Calculations on ordered Ta0.2Nb0.8P in P-6m2 with PET-OMat-S (machine-learned potential) yield a minimum optical phonon frequency ω_min at the Γ point (imaginary modes negative) of 90.90 cm^-1. Calculations on CdPb3SeTe3 in P4/mmm with PET-OMat-S (machine-learned potential) yield a C44 of 11.31 GPa. Calculations on trigonal Te ((0001) biaxial strain, ε = -1%) with PBE+D3+SOC (remark: without LO-TO splitting) yield an ω_max(Γ) of 119 cm^-1. In the lab, unstrained Te (P3221) shows a highest zone-centre phonon of 141 cm⁻¹ (Raman at room temperature). Calculations on Ti2Cd in I4/mmm (at the lattice parameters of Hf2Cd) with DFT-PBE (remark: doubtful) yield an average DOS within approximately ±0.2 eV of the Fermi level of 0.743 states/eV per atom. With DFT-PBE, we obtain for In5NP2As2 in R3m a cell volume per atom of 25.5 Å³ per atom. Calculations on an isolated sheet of PtSSe with DFT-PBEsol yield a calculated direct band gap of 1.626 eV. With DFT-PBEsol, we obtain for BiNbO4 in P-4m2 (remark: without LO-TO splitting) an ω_max(Γ) of 578 cm^-1. In experiments on BiNbO4 (Pnna), the highest zone-centre phonon is 894 cm⁻¹ (powder, Raman scattering at room temperature). With SCAN, we obtain for HfCoNiSi2 in Cmme an average DOS within approximately ±0.2 eV of the Fermi level of 0.511 states/eV per atom. Calculations on Co3Ag in I4/mmm (FM) with DFT-PBE yield an E_f of 0.35 eV/atom. With DFT-PBE, we obtain for Y6AlN7 in C2/m a ⟨d⟩ from the Y site to its 6 NNs of 2.428 Å. With DFT-PBEsol, we obtain for ZnSnO3 in C2/m (+2.4% axial strain in the [010] direction) a longest O–neighbour distance in the first coordination sphere of 2.223 Å and a mean transverse strain ε_trans of -0.765 %. Calculations on Si5C3Ge2 in I-4m2 ((001) biaxial strain, ε = -0.8%) with PBE+SOC yield an average DOS within approximately ±0.2 eV of the Fermi level of 0.225 states/eV per atom. With PET-OMat-S (machine-learned potential), we obtain for Sc2YN3 in P-3m1 (remark: without LO-TO splitting) an ω_max(Γ) of 609 cm^-1. With PBE+rVV10L, we obtain for As in Imma (under an applied pressure of 2 GPa) (remark: doubtful: it includes the strain energy of another functional's geometry) an enthalpy difference with respect to the Cmce structure of -35.06 meV atom⁻¹. Calculations on ZrSiO4 in P-6m2 with DFT-PBEsol yield an ε(0) of 4.2. As measured, ZrSiO4 (tetragonal, I41/amd) has a static permittivity of 12. Calculations on NbZr2Ta5Si4 in Cmm2 with revTPSS yield an average DOS within approximately ±0.4 eV of the Fermi level of 0.595 states/eV per atom. With PBE+D3(BJ), we obtain for InAl3N3As in P3m1 (at the lattice parameters of InGa3N3As) an average DOS within approximately ±0.2 eV of the Fermi level of 0.113 states/eV per atom. With DFT-r2SCAN, we obtain for AlB3N4 in P-4m2 ((110) biaxial strain, ε = +1.5%) a cell length a of 2.678 Å, a lattice constant c of 7.882 Å, a theoretical density of 3.393 g/cm3, a mean nearest-neighbor separation of 1.637 Å, a distance from aluminum to the closest atom in its first coordination shell of 1.827 Å and a longest Al–neighbour distance in the first coordination sphere of 1.827 Å. Calculations on beta-quartz SiO2 ((11-20) biaxial strain, ε = +2%) with DFT (LDA) (remark: doubtful) yield a m_h* (harmonic average over directions) of 2.470 m₀. With PET-OMat-S (machine-learned potential), we obtain for cristobalite-type BPO4 in I-4 a cell volume per atom of 11.0 Å³ per atom. Experiment gives it a volume of 10.38 Å³/atom (diffraction). With DFT (LDA), we obtain for ZnSnN2 in R-3m (remark: doubtful: the cell is unstable against strain in DFT) a C11 of 388.5 GPa, a C12 of 118.2 GPa, a C13 of 83.87 GPa, a C33 of 355.4 GPa and a C44 of 4.37 GPa. With DFT-r2SCAN, we obtain for TaVO5 in Pm a m_h* (harmonic average over directions) of 1.837 m₀. Calculations on MgIn2HfO6 in P-3m1 with HSE06@PBE yield a calculated bandgap of 2.98 eV. Calculations on Ba3Nb2SnO9 in Cmmm with DFT-PBEsol yield an average DOS within approximately ±0.4 eV of the Fermi level of 0.243 states/eV per atom.